DFT results

1. LiFeSSe (space group P3m1): PET-OMat-S (machine-learned potential) bulk modulus 28 GPa
2. ordered ZrSe$_{1.5}$Te$_{0.5}$ (space group Cm), nanosheet, 1L: PBE+D3(BJ) mean distance to the nearest neighbour 2.717 Å, height between the outermost atoms 3.474 Å, lattice constant a 3.783 Å, lattice constant b 6.568 Å
3. AgCu(11-20) (space group P3m1), film thickness 6.9 Å: r2SCAN work function 4.23 eV
4. Mn(001) (space group P4$_1$32), film thickness 7.4 Å: LDA (remark: doubtful) mean distance to the nearest neighbour 2.202 Å, distance between the film's outermost nuclei 6.398 Å, shortest distance between two atoms 2.106 Å
5. Ni$_2$Au(100) (space group C2/m), film thickness 13.1 Å: EAM (force field) surface energy 1.12 J/m2
6. Ga$_{13}$C$_2$, film with its surfaces parallel to the (0001) planes, thickness: approx. 12 Å: PBEsol lattice constant a 7.604 Å, mean distance to the nearest neighbour 2.162 Å, height between the outermost atoms 10.54 Å
7. ordered Ta$_{0.5}$Nb$_{0.5}$AsP (space group Cm): PET-MAD-S 1.6 (machine-learned potential) energy of formation -0.65 eV/atom
8. rutile IrO$_2$(100), film thickness 11.2 Å: vdW-DF-cx work function 6.17 eV
9. NiAl, film with its surfaces parallel to the (110) planes, approximately 12 Å thick, with Pt on the outermost Al sites: revPBE density of states within about 0.2 eV of the Fermi level 0.614 states/eV per atom
10. Ta2PdS6 (space group C2/m): PBE+D3(BJ) theoretical band gap 0.00 eV; vs expt.: Ta2PdS6 (C2/m): band gap 0.82 eV (nanostructure, 3 layers)
11. PdCuGe4 (space group R-3m): r2SCAN+rVV10 volume 17.3 Å³/atom
12. ZrNbC$_2$ (space group R-3m): PBEsol lattice constant a 3.214 Å, lattice constant c 15.82 Å, density 7.326 g/cm³, mean distance to the nearest neighbour 2.259 Å, shortest distance between two atoms 2.240 Å
13. ordered Cs$_{0.5}$K$_{0.5}$Ag$_2$Cl$_2$I$_{0.5}$Br$_{0.5}$ (space group Pm), neutral H at an interstitial site, 24-atom host supercell, chemical potentials taken from the elemental phases: PBE+D3 (remark: doubtful: it includes the strain energy of another functional's geometry) defect formation energy 0.94 eV
14. Zr$_3$Te$_2$S(10-10) (space group R32), film thickness 3.7 Å: PBE work function 4.10 eV
15. W$_2$ReMoS$_7$Se (space group Pm): PBE+D3(BJ) density of states within about 0.4 eV of the Fermi level 0.226 states/eV per atom, energy of mixing from W2Mo2S7Se and W2Re2S7Se in the Pm structure -2.757 meV/atom
16. CdHgZnS3 (space group P3m1), (11-20) surface, 4.1 Å film: HSE06@PBE electron affinity 3.77 eV
17. InGa$_2$As$_3$(100) (space group I-4m2), film thickness 8.3 Å: PET-OMAD-S (machine-learned potential) surface energy 0.58 J/m2
18. delafossite PdCoO$_2$(11-20), film thickness 8.4 Å: PBEsol work function 4.69 eV; vs expt.: PdCoO2 (R-3m): work function 7.8 eV (single crystal, (0001) face, scanning tunnelling microscopy)
19. Zr3MoC4 (space group C2/m), (010) surface, 4.9 Å film: r2SCAN+rVV10 theoretical band gap 0.00 eV
20. TiGeSb(100) (space group P4/nmm), film thickness 7.4 Å: SevenNet-0 (machine-learned potential) surface energy 0.98 J/m2
21. ordered Mg$_{0.5}$Zn$_{0.5}$O (space group R3m): HSE06 theoretical band gap 3.08 eV; vs expt.: Mg0.5Zn0.5O (alloy): band gap 4.5 eV (film, metastable solid solution)
22. TiRuV$_4$W$_2$O$_{20}$ (space group Pm): r2SCAN volume 15.3 Å³/atom
23. LiTiPO5 (space group Pnma), neutral O vacancy (site 1 of 4), 32-atom cell, from the pure elements: MACE-MPA-0 (machine-learned potential) defect formation energy 5.11 eV
24. MnWSi$_2$(010) (space group Amm2), film thickness 9.0 Å: PBEsol (remark: doubtful) mean distance to the nearest neighbour 2.359 Å, distance between the film's outermost nuclei 7.760 Å, shortest distance between two atoms 2.311 Å